Simulation summary

[r²SCAN+rVV10] cubic CuTlF3 [Pm-3m, no. 221]: volume = 13.4 Å^3/atom
[HSE06] cubic Al2Np [Fd-3m, no. 227]: total magnetic moment per atom = 1.45 μB per atom; vs expt.: saturation moment per atom 0.4033 μB (bulk magnetization)
[HSE06] orthorhombic ordered Y2Si0.5Ge0.5Te [Imma, no. 74], 46% unlike-species pairs, Imma ordering: calculated energy gap = 0.00 eV
[PET-OMat-S (machine-learned potential)] Ti3InN [Pm-3m], +1% biaxial strain in the (001) plane: E_strained − E_unstrained = 1.184 meV per atom, average in-plane stress (tensile positive) = 1.302 GPa
[SCAN] tetragonal Cr2W3 [P4/mmm, no. 123] (remark: doubtful: it includes the strain energy of another functional's geometry): ΔH_f = 0.04 eV/atom
[PET-OMat-S+D3(BJ) (machine-learned potential)] triclinic ordered BaAu2SnSe0.5S2.5Te [P1, no. 1]: volume = 28.3 Å^3/atom
[PBEsol] monoclinic ordered Sc0.25Ga0.25Al0.5N [Cm, no. 8]: ΔH_f = -1.25 eV/atom
[HSE12s] orthorhombic SnAlAgSc [Pmmm, no. 47]: softest optical mode frequency at q = 0 (negative if unstable) = 66.53 1/cm
[rVV10] cubic GaMnCu2 [Fm-3m, no. 225]: total magnetic moment per atom = 0.89 μB per atom
[PBEsol] triclinic Cd2Cu2Ba2Te5 [P1, no. 1], 59% unlike-species pairs, P1 ordering: longitudinal sound speed in the polycrystalline material = 2.821 km s⁻¹, transverse elastic wave velocity in the polycrystal = 1.435 km s⁻¹, Debye temperature from elastic constants = 153.5 K
[PBEsol] orthorhombic InNiCoSb [Pmma, no. 51], (100) in-plane biaxial strain of +1.5%: total magnetic moment per atom = 0.18 μB per atom
[r2SCAN] La2NiSb [Pnma]: volume = 27.9 Å^3/atom